First-principles data

| Compound | Symmetry | System | experimental value | Theory | Result |
|---|---|---|---|---|---|
| Zr2VN | P63/mmc | - | - | MACE-MPA-0 (machine-learned potential) | elastic constant C11 98.21 GPa; elastic constant C12 223.7 GPa; elastic constant C13 71.73 GPa; elastic constant C33 204.4 GPa; elastic constant C44 12.85 GPa |
| Pb2TiSnO6 | Pmm2 | - | - | DFT (PBEsol) | electron effective mass 0.62 m_e |
| tetragonal Ti2TaNi2Al11 | No. 99 | - | - | PET-OMat-S (machine-learned potential) | frequency of the lowest Γ-point optical mode (negative values denote imaginary frequencies) 64.48 cm^-1 |
| SnGeC14 | P-4m2 | +0.5% biaxial strain in the (001) plane | - | DFT (r2SCAN) | V/N 8 Å3/atom |
| orthorhombic CoNi4Si10 | No. 71 | - | - | DFT (PBEsol) | D(E) averaged from about 0.4 eV below to about 0.4 eV above E_F 0.238 states/eV per atom |
| B2 AuCd | Pm-3m | - | volume = 18.30 Å³/atom (diffraction) | DFT (LDA) | V/N 18 Å3/atom |
| hexagonal MgGa2SiO6 | No. 187 | under 3 GPa pressure | - | HSE06@PBE | computed band gap E_g 2.3 eV |
| orthorhombic CsAgP2S6 | No. 44 | - | - | DFT (PBEsol) | D_calc 2.870 g cm⁻³; mean distance to the closest neighbouring atom 2.236 Å; a-axis length 7.368 Å; b 9.113 Å; c lattice constant 8.530 Å; mean distance d_avg of the 4 nearest atoms from the Ag site 2.641 Å |
| cubic titanium monofluoride | No. 216 | under 10 GPa pressure | - | MACE-MPA-0 (machine-learned potential) | V/N 12 Å3/atom |
| CuCo3 | P-6m2 | - | - | MEAM (force field) | V/N 11 Å3/atom |
| monoclinic HfSiGeO6 | No. 3 | - | - | DFT (LDA) | V/N 18 Å3/atom |
| HCdOCl | P63mc | - | - | GW (G₀W₀@PBE) | computed direct band gap 4.268 eV |